{"compound": "Fe-langasite Sr3Fe3Si2NbO14", "system": "uud state", "method": "PBEsol+U", "remark": "doubtful: differences from other cells or methods may come from unequal k-meshes, smearings or other settings", "largest spin moment on one atom [μB]": 3.727, "measured": "Sr3Fe3Si2NbO14 (P321): ordered moment 3.87 μB (for Fe, 1.8 K, neutron powder diffraction)"}
{"compound": "C8H32B6CrO2", "space_group": "P21/c", "system": "at 4.5 GPa", "method": "r2SCAN+SOC", "remark": "not the ground state; doubtful: the run may have ended in a false, metastable or unconverged electronic or spin state", "largest spin moment on one atom [μB]": 1.974, "largest orbital moment on one atom, in size [μB]": 0.009}
{"compound": "BeMnO2", "space_group": "I-42d", "method": "PBEsol+U", "remark": "not the ground state", "largest spin moment on one atom [μB]": 4.113}
{"compound": "CuAu-I-type PtMn", "method": "MS-PBEl", "largest spin moment on one atom [μB]": 3.798, "measured": "ordered moment 4.3 μB (tetragonal, for Mn, 290 K)"}